PBEsol predicts that ordered Ba$_{0.5}$Sr$_{0.5}$HfO$_{3}$ [P4/mmm] (-0.8% [100] uniaxial strain) has a lattice parameter c of 8.261 Å, a mass density of 8.060 g/cm3, a mean distance to the closest neighbouring atom of 2.220 Å, a shortest center-to-vertex distance in the Ba coordination polyhedron of 2.907 Å, a distance from Ba to its farthest first-shell neighbor of 2.959 Å and a mean ε$_{trans}$ of 0.150 %.
PET-OMAD-S (machine-learned potential) predicts that InGaAsBi [Pmm2] (remark: without LO-TO splitting) has a highest-frequency Γ mode without LO–TO splitting of 210 cm⁻¹.
Experimentally, InN (F-43m) has a highest zone-centre phonon of 457 cm⁻¹ (film, Raman scattering). PBE predicts that rock salt indium(III) nitride (remark: without LO-TO splitting) has a highest-frequency Γ mode without LO–TO splitting of 242 cm⁻¹.
r²SCAN gives ordered Sc$_{0.5}$Ga$_{0.5}$NO$_{4}$ [P-4] (remark: doubtful) a harmonic mean of the directional hole effective masses of 5.894 m_e.
As measured, unstrained LaOCl (P4/nmm) has a density of 5.41 g/cm³. As measured, unstrained LaOCl (PbFCl type, P4/nmm) has a = 4.119, c = 6.883 Å. PBE gives tetragonal lanthanum oxychloride (+1.5% equibiaxial strain in (001)) a lattice parameter a of 4.191 Å, a lattice parameter c of 6.860 Å, a mass density of 5.246 g/cm3, a mean distance to the closest neighbouring atom of 2.650 Å, a shortest center-to-vertex distance in the O coordination polyhedron of 2.407 Å and a distance from O to its farthest first-shell neighbor of 2.407 Å.
RPBE predicts that ZrSi$_{7}$C$_{8}$ [P3m1] has a harmonic mean of the directional hole effective masses of 0.322 m_e.
PBEsol predicts that Zn$_{3}$Sb$_{2}$ (trizinc diantimonide) [Pn-3m] has an atomic volume of 24 Å³ per atom.
Stillinger-Weber (force field) predicts that Zn3SeTe2 [P3m1] has a compression modulus of 70 GPa.